Simulation summary

* ordered Zr₀.₅Ti₀.₅Se₀.₅Te₁.₅ (space group #6): r2SCAN N(E) within ~0.4 eV of E_F 0.363 states/eV per atom
* Heusler Co₂FeSi: r2SCAN N(E) within ~0.4 eV of E_F 0.335 states/eV per atom, spin polarization near E_F -14.67 %, largest on-site spin moment 3.091 Bohr magnetons [experiment: ordered moment = 2.6 μB (L2_1 full Heusler, for Fe, 300 K, XMCD at L2)]